First-principles data

## K$_3$H$_2$F (space group #139)
GW (G0W0@r²SCAN) results
calculated E$_{gap}$: 7.11 eV

## MgZn$_4$S$_3$Te$_2$ (space group #119), at the lattice parameters of MgCd$_4$S$_3$Te$_2$
r²SCANh results
calculated E$_{gap}$: 1.76 eV

## Cd$_3$HgSTe$_3$ (space group #6)
DFT (PBEsol) results
remark: doubtful: the gap is so narrow that the bands may be crossed or inverted
calculated E$_{gap}$: 0.07 eV

## Cs$_2$PtF$_4$Cl$_2$ (space group #139), uniaxial [001] strain of +2%, laterally clamped
r²SCAN+SOC results
calculated E$_{gap}$: 2.18 eV

## Ba$_4$Pd$_4$Te$_3$Se (space group #44), +3% biaxial strain parallel to (010)
r2SCAN meta-GGA results
remark: doubtful: the gap is so narrow that the bands may be crossed or inverted
calculated E$_{gap}$: 0.12 eV

## Ge2Sn3 (space group R3m), +1.5% biaxial strain in the (0001) plane
HSE06 hybrid DFT results
calculated E$_{gap}$: 0.00 eV

## BeZn$_2$S$_3$ (space group #156), under 1 GPa pressure
LDA (VWN) results
calculated E$_{gap}$: 2.62 eV

## LuInO$_3$ (space group #11)
DD-RSH-CAM+SOC results
calculated E$_{gap}$: 5.24 eV

## Ru$_4$TiO$_8$ (space group #12)
HSE06 hybrid DFT results
calculated E$_{gap}$: 0.00 eV

## InAlP2 (space group C2/m)
WC results
calculated E$_{gap}$: 0.00 eV
observed: In0.5Al0.5P (zincblende random alloy, F-43m): smallest direct gap 2.6 eV (film, low-temperature optical absorption)

## Zr$_6$CuIn (space group #200)
HSE12 results
calculated E$_{gap}$: 0.00 eV

## CuSbSe (space group #31)
HSE06 hybrid DFT results
calculated E$_{gap}$: 0.00 eV

## Ba$_2$SrAs$_2$ (space group #164), biaxially strained by +1.5% in the (0001) plane, cell otherwise fixed
HSE06 hybrid DFT results
calculated E$_{gap}$: 0.94 eV

## TiPdAl (space group P63/mmc)
DFT (PBEsol) results
calculated E$_{gap}$: 0.00 eV

## Sc$_2$InN$_3$ (space group #164), under 2 GPa pressure
r²SCAN0 results
calculated E$_{gap}$: 3.11 eV

## rocksalt ZnO, under +5.4% shear between [110] and [001]
HSE06 hybrid DFT results
calculated E$_{gap}$: 2.58 eV
observed: unstrained ZnO (P63mc): band gap 3.2 eV (300 K)